Computed values

| crystal | space group | case | theory | result | expt. |
|---|---|---|---|---|---|
| In2 La1 Rh2 | P4/nmm, No. 129 | - | DFT-r2SCAN | mean atomic volume 22.1 Å3/atom | - |
| CaEuBe2O4 | I-4 | - | r2SCAN+U, with Eu²⁺ and U = 5 eV | energy position of the first unoccupied 4f state from r²SCAN+U 12.1 eV; top of the occupied 4f states (r2SCAN+U) 1.6 eV | - |
| rock-salt RbF | Fm-3m, No. 225 | - | DFT-PBE | mean atomic volume 23.7 Å3/atom | volume = 22.43 Å³/atom (diffraction) |
| Ba1 O5 Sr4 | R-3m, No. 166 | - | HSEsol | theoretical band gap 4.12 eV | - |
| Na2CuBe3P3 | P63mc | - | DFT-PBEsol | mean atomic volume 15.7 Å3/atom | - |
| Ca1 H1 O2 V1 | I4/mcm, No. 140 | transition: Néel | r2SCAN fit to orders | Curie-Weiss temperature from energy mapping -605 K; width of the magnon spectrum from mapping the energies of magnetic orders onto a spin model 206 meV; spin-wave velocity (total-energy mapping) 74.6 km s⁻¹ | - |
| Ag1 Bi1 Ca1 | P6_3mc, No. 186 | - | r2SCAN+rVV10 | theoretical density 7.57 g/cm³; decomposition energy (negative if stable) -25 meV atom⁻¹; cohesive energy of the solid 3.29 eV atom⁻¹; Fermi-level density of states 0.00 per eV per atom | - |
| Al1 Li1 O2 | I-42d, No. 122 | - | r2SCANh | mean atomic volume 10.0 Å3/atom | Al1 Li1 O2 (P41212): volume = 10.52 Å³/atom (diffraction) |